First-principles data

compound  symmetry  system  method  remark  result  experiment
ordered Ge₀.₂₅Si₀.₇₅O₂  P312, trigonal  -  GGA-PBE  -  cell volume per atom 16.7 Å³/atom  -
GaAlO3  R32  +1.5% biaxial strain in the (0001) plane  HSE06@PBE  -  computed band gap 5.50 eV  GaAlO3 (alloy, R-3c): band gap 6.45 eV (film, XPS energy-loss onset)
ordered In₀.₇₅Al₀.₂₅N  Pm, monoclinic  biaxially strained by +1.5% in the (001) plane  HSE06@PBE  -  computed band gap 1.29 eV  -
NiCoHf₂Si₂  R3m, rhombohedral  uniaxial strain ∥ [0001]: +1%  revTPSS  -  magnetization M 0.15 μ_B/atom  -
Al₄P₂AsSb  Pm, monoclinic  -  GGA-PBE  -  longitudinal wave speed cL in a polycrystal 6.106 km s⁻¹; polycrystalline transverse sound velocity 3.496 km s⁻¹; Debye temperature ΘD from the average sound velocity 402.8 K  -
NaLiClBr  R3m  -  MS2  doubtful  hole effective mass (harmonic mean over directions) 1.099 m_0  -
MoReTi₂S₈  P3m1, trigonal  under +4.5% shear between [112̄0] and [11̄00]  PBE+D3(BJ)  -  highest spin moment of any atom 0.234 μB; total energy per atom referenced to zero strain 4.976 meV per atom; tangential stress 2.027 GPa  -
SiO2  P6222  -1% uniaxial strain along [0001]  GGA-PBEsol  -  cell volume per atom 13.8 Å³/atom  unstrained SiO2 (P6222): volume 13.23 Å³/atom (diffraction)
4H-SiC  -  biaxially strained by +3% in the (0001) plane  GGA-PBE  -  lattice parameter along the a axis 3.187 Å; c-axis lattice parameter 10.08 Å; theoretical density 3.006 g/cm^3; average nearest-neighbour interatomic distance 1.907 Å; shortest Si–neighbor distance in the first coordination shell 1.903 Å; first-shell Si bond distance (max.) 1.941 Å  unstrained SiC (4H, P63mc): a = 3.09, c = 10.08 Å (300 K), density 3.21 g/cm³
NiSe₂  Pa3̄, cubic  biaxially strained by +3% in the (111) plane  PET-OMat-S (machine-learned potential)  -  total energy per atom referenced to zero strain 12.31 meV per atom; mean in-plane stress σ∥ (positive = tensile) 3.736 GPa  -
GeSiCSn  Cm, monoclinic  -  r2SCAN+SOC  -  DOS within ~0.2 eV of EF 0.260 states/eV per atom  -
HgCu₂Ni  P4/mmm, tetragonal  -  MACE-MPA-0 (machine-learned potential)  -  Hill-averaged shear modulus GH 46.75 GPa; polycrystalline Young's modulus (Hill) 124.6 GPa; single-crystal elastic constant C11 157.3 GPa; single-crystal elastic constant C12 114.1 GPa; single-crystal elastic constant C13 103.7 GPa; single-crystal elastic constant C33 161.8 GPa  -
CoTiSi  Pnma, orthorhombic  -  GGA-PBEsol  -  cell volume per atom 12.6 Å³/atom  -
BiZrCaKO₆  F4̄3m, cubic  -  RPBE  doubtful  hole effective mass (harmonic mean over directions) 1.419 m_0  -
rock-salt TiC  Fm-3m  -1% uniaxial strain along [001]  MACE-MPA-0 (machine-learned potential)  -  cell volume per atom 10.1 Å³/atom  unstrained TiC (Fm-3m): volume 10.13 Å³/atom (diffraction)
SnO  -  ultrathin sheet, uniaxial Δa/a0 = +1%, with a the shortest lattice vector  WC  -  VBM depth below vacuum 5.33 eV  -